Task: estimate the MACE-MPA-0+D3(BJ) (machine-learned potential) result for InGa2Al2N5 (R3m).
Answer: elastic constant C44 74.08 GPa, Poisson's ratio (Hill average) 0.278, Vickers hardness (empirical estimate) 13.56 GPa, longitudinal speed of sound in a polycrystal 7.386 km/s, transverse speed of sound in a polycrystal 4.098 km/s and elastic Debye temperature 597.8 K

Task: estimate the PBE result for BaCa2P2 (Cmc2_1).
Answer: energy of formation -1.09 eV/atom

Q: What does PBEsol give for ScNbAs2 (P-6m2) (at 7.5 GPa)?
A: The lattice constant a is 3.576 Å, the lattice constant c is 12.69 Å, the density is 6.800 g/cm³, the mean distance to the nearest neighbour is 2.581 Å, the shortest distance from Sc to its first shell of neighbours is 2.582 Å and the longest distance from Sc to its first shell of neighbours is 2.652 Å.

Q: What does PBEsol give for Hf3CN2 (Immm) (on the lattice of Nb3CN2)?
A: The calculated band gap is 0.00 eV.

Task: estimate the PBE result for GeSiO4 (P2_1/c) (+0.5% axial strain in the [100] direction).
Answer: longest distance from O to its first shell of neighbours 1.916 Å and mean transverse strain -0.127 %

Q: What does vdW-DF-cx give for Cu2GaAlO4 (P-3m1)?
A: The volume is 10.6 Å³/atom.

Task: estimate the r2SCAN result for K2AgBiI6 (Fm-3m) (under 2 GPa).
Answer: calculated band gap 0.90 eV

Task: estimate the HSE06@PBE result for PbAs2S4 (Pnma) (under 2 GPa).
Answer: calculated band gap 1.22 eV

Q: What does PBE give for Co6HfZr2Si6 (C2/m)?
A: The density of states within about 0.4 eV of the Fermi level is 0.588 states/eV per atom.

Q: What does PBEsol+D3 give for Tl2Al2SSe3 (P3m1) (-2.4% uniaxial strain along [1-100]) (remark: doubtful)?
A: The mean electron mass is 0.09 m_e.

Task: estimate the rigid-ion Morse (force field) result for BaCaSn2O6 (Imm2).
Answer: lowest optical phonon at the zone centre (negative if imaginary) -54.35 cm⁻¹

Task: estimate the EAM (force field) result for CoCuAl (P3m1) (remark: doubtful: it relaxed to a cell whose proportions differ from the given one's by over 8%; without LO-TO splitting).
Answer: top optical phonon 262 cm-1

Task: estimate the MACE-MPA-0 (machine-learned potential) result for Hf5NbC6 (C2/m) (remark: without LO-TO splitting).
Answer: top optical phonon 698 cm-1

Task: estimate the MACE-MPA-0+D3(BJ) (machine-learned potential) result for InGaSeTe (P-3m1) (-1% isotropic strain within the (0001) plane) (remark: without LO-TO splitting).
Answer: top optical phonon 254 cm-1

Task: estimate the PBE result for Zr2AlN (P63/mmc) (-1% biaxial strain in the (0001) plane).
Answer: volume 16.3 Å³/atom

Task: estimate the PBEsol result for KNbSe3 (R3m).
Answer: volume 27.1 Å³/atom

Q: What does MS2 give for Se (Pmma)?
A: The density of states within about 0.2 eV of the Fermi level is 0.495 states/eV per atom.

Task: estimate the PBEsol result for InAlO3 (R3) (+2.25% isotropic strain within the (0001) plane).
Answer: volume 11.2 Å³/atom

Q: What does PBE give for zinc-blende SiGe (F-43m) (+1.6% biaxial strain in the (110) plane) (remark: without LO-TO splitting)?
A: The top optical phonon is 392 cm-1.
Experimentally, Si0.5Ge0.5 (diamond-type random alloy, Fd-3m) has a highest zone-centre phonon of 490 cm⁻¹ (film, 300 K, Raman scattering).

Q: What does PBEsol give for TaVWN3 (Amm2) ([001] axis strained by +2.4%, remaining dimensions unchanged)?
A: The density of states within about 0.2 eV of the Fermi level is 0.422 states/eV per atom, the energy relative to the unstrained cell is 11.05 meV/atom and the uniaxial stress, positive in tension is 14.98 GPa.

Task: estimate the PBE+D3(BJ) result for InAlSe3 (Cm) (remark: without LO-TO splitting).
Answer: top optical phonon 362 cm-1

Q: What does r2SCAN+rVV10 give for Pb2BiVO6 (P4/mmm) (remark: not the ground state)?
A: The density of states at the Fermi level is 0.053 states/eV per atom, the spin polarisation near the Fermi level is 15.31 % and the largest spin moment on one atom is 1.004 μB.

Q: What does PBEsol0 give for Al2AsSb (P3m1)?
A: The calculated band gap is 1.78 eV.

Q: What does HSE06@PBE give for MgSnS2 (P4mm)?
A: The calculated band gap is 1.23 eV.